Calculated properties

With LDA, we obtain for zinc-blende SnGe (+1.6% biaxial strain in (001), no Poisson relaxation) a density of states within about 0.2 eV of the Fermi level of 0.076 states/eV per atom. Calculations on NaCl-type tin antimonide with RPBE yield a volume of 30.8 Å³ per atom. When it is measured, the volume is 28.79 Å³/atom (diffraction). With r2SCAN, we obtain for Al₄P₃As [P4̄m2] a hole mass (harmonic mean over directions) of 0.341 m_e. With PBE+D3(BJ), we obtain for fluorite-type lanthanum dihydride [Fm3̄m] a computed band gap of 0.00 eV. When it is measured, the band gap is 0 eV (a metal, no gap).